First-principles data

MACE-MPA-0+D3(BJ) (machine-learned potential) gives Rb2SiGeH6 (Pm) a volume of 18 Å³/atom. PBEsol predicts that As4NbTa (Cm, No. 8) (+3% uniaxial deformation along [001]) has a lowest optical phonon at the zone centre (negative if imaginary) of 121.6 cm⁻¹. PBEsol gives HfAl3 (Pm-3m) (at 12 GPa) a volume of 15 Å³/atom. HSE12s predicts that Ba3CoO6 (C2/m) has a net moment of 0.3 μB/atom. Stillinger-Weber (force field) predicts that Cd4HgSeTe4 (R3m, No. 160) has a lowest optical phonon at the zone centre (negative if imaginary) of 27.66 cm⁻¹. r²SCAN+D3(BJ) predicts that Ca3O6Sc2 (I4/mmm, No. 139) (using the Ca3Al2O6 cell parameters) has a static permittivity of 32. SCAN predicts that BaSbSi (P-6m2, No. 187) has an energy of formation of -0.5 eV/atom. HSE06 gives alpha-Al4C4Si ((0001) biaxial strain, ε = -0.75%) a volume of 11 Å³/atom. In experiments on unstrained Al4C4Si (P63mc), the volume is 11.20 Å³/atom (298 K, diffraction). PBEsol gives WMoGe4 (C2/m) an energy of formation of -0.1 eV/atom. HSE06 gives ZnS (P63mc) a calculated band gap of 3.4 eV. In experiments on ZnS (zincblende, F-43m), the band gap is 3.68 eV (300 K). PBEsol gives AgIn2LaZn (I-4m2, No. 119) a volume of 23 Å³/atom. PBEsol predicts that Ca2F2S (P-3m1, No. 164) (under +3% shear between [0001] and [1-100]) has a lowest optical phonon at the zone centre (negative if imaginary) of 150.2 cm⁻¹, a mean electronic relative permittivity of 3.450 and a long-wavelength refractive index (mean over directions) of 1.857. HSE06+D3(BJ) predicts that H4S3SeSr2 (Cm, No. 8) (-2% uniaxial deformation along [001]) has a calculated band gap of 4.1 eV. r²SCAN+SOC gives C4V3W (Amm2, No. 38) a density of states within about 0.2 eV of the Fermi level of 0.709 states/eV per atom. r2SCAN gives BaSnO3 (Cmcm) a bulk modulus of 135 GPa. As measured, BaSnO3 (Pm-3m) has a bulk modulus of 145.87 GPa (ceramic, 298 K, 95% dense, derived from measured E and G). PBEsol+D3(BJ) predicts that BaLi2Te2 (I4/mmm, No. 139) has an energy of formation of -1.3 eV/atom. r2SCAN predicts that As4Ba3In2 (C2/c, No. 15) has an energy of formation of -1.1 eV/atom. SOGGA predicts that In2PbSn (I-4m2, No. 119) (-2% uniaxial deformation along [010]) (remark: doubtful) has a mean Fermi velocity of 9.918 10⁵ m/s. TM predicts that AlGa2O6Sc (R-3, No. 148) (remark: doubtful: it includes the strain energy of another functional's geometry) has an energy of formation of -2.6 eV/atom. HSEsol predicts that Hg2Mg3S5 (R3m) has a calculated band gap of 1.8 eV. r²SCAN+rVV10 gives tetradymite (Bi2STe2) (R-3m, No. 166) (remark: without LO-TO splitting) a top optical phonon of 203 cm-1. EAM (force field) gives Co2CuTi3 (P4/mmm, No. 123) ((001) biaxial strain, ε = -3%) a lowest optical phonon at the zone centre (negative if imaginary) of 123.3 cm⁻¹. HSE06 predicts that Ag4Br5Fr (Immm, No. 71) has an energy of formation of -0.7 eV/atom. rVV10 gives Ge2S3Se (Pm) (remark: without LO-TO splitting) a top optical phonon of 340 cm-1. PBEsol predicts that Au3Ba4Cu (P-6m2, No. 187) has a volume of 38 Å³/atom. r²SCAN+D4 gives As2SSe2 (R-3m, No. 166) (remark: doubtful) a hole mass (harmonic mean over directions) of 0.655 m_e. HSE06 gives Heusler Au2InY (Fm-3m, No. 225) (remark: without LO-TO splitting) a top optical phonon of 152 cm-1. LDA (VWN) gives Au7Sn (Fm-3m, No. 225) a calculated band gap of 0.0 eV. HSE06 gives CdPbS2 (P4/mmm, No. 123) a density of states within about 0.2 eV of the Fermi level of 0.072 states/eV per atom. rVV10 predicts that CdFI2Tl (P21/m, No. 11) (using the TlCdFBr2 cell parameters) has a calculated band gap of 1.8 eV. PBEsol+DMFT predicts that Ge2MnTe4 (C2/m, No. 12) has a largest lasting moment of a d shell in the paramagnet of 3.812 μB and a largest instantaneous moment of a d shell of 3.925 μB. r2SCAN gives CsF3Li2 (I4/mmm, No. 139) an energy of formation of -3.0 eV/atom.